[GW (G0W0 from HSE06)] BaGe3O4 (P-62c), biaxially strained by +0.8% in the (10-10) plane: calculated smallest valence-to-conduction band gap at the same k-point = 3.749 eV
[PET-OMat-S (machine-learned potential)] LaPt2Ni (P4/mmm): elastic constant C44 = 52.39 GPa, isotropic Poisson ratio (VRH) = 0.335, longitudinal sound velocity vl (polycrystalline) = 3.817 km/s, polycrystalline transverse sound velocity = 1.902 km/s, elastic Debye temperature θD = 242.4 K
[DFT-HSE06] Sc2TiInO6 (R3), at 6 GPa: maximum spin magnetic moment on a single atom = 0.807 μ_B
[BEEF-vdW] Nb2CrSi6 (C222): mean atomic volume = 13.8 A^3/atom
[PET-MAD-S 1.6 (machine-learned potential)] Al7PAs4Sb2 (R3m): polycrystalline shear modulus in the Voigt-Reuss-Hill approximation = 36.51 GPa, Young's modulus E in the Hill approximation = 91.91 GPa, elastic constant C11 = 116.7 GPa, elastic constant C12 = 39.53 GPa, elastic constant C13 = 31.88 GPa, elastic constant C33 = 131.5 GPa
[DFT (LDA)] CsMnC3N3 (Fm-3m): net magnetic moment μ = 0.12 μB per atom
[rMS-RPBEl] barium digermanide (BaGe2) (P6/mmm): ΔHf = -0.49 eV atom⁻¹
[MACE-MPA-0 (machine-learned potential)] TaC (P-62m), -3% biaxial strain in the (10-10) plane: mean atomic volume = 12.0 A^3/atom; vs lab value: unstrained TaC (Fm-3m): volume = 11.04 Å³/atom (diffraction)
[PBEsol+DMFT] CrAl3 (I4/mmm) (remark: not the ground state): calculated band gap Eg = 0.00 eV
[MACE-MPA-0 (machine-learned potential)] Ba2Mg4CoPt (Pm): K0 = 35 GPa
[r²SCAN+D3(BJ)] Al4Ge4Te3S (Pm), same cell size and shape as Ga4Ge4Te3S: hole effective mass (harmonic mean over directions) = 0.395 mₑ
[SevenNet-0 (machine-learned potential)] MgGa2SnO6 (R3): K0 = 164 GPa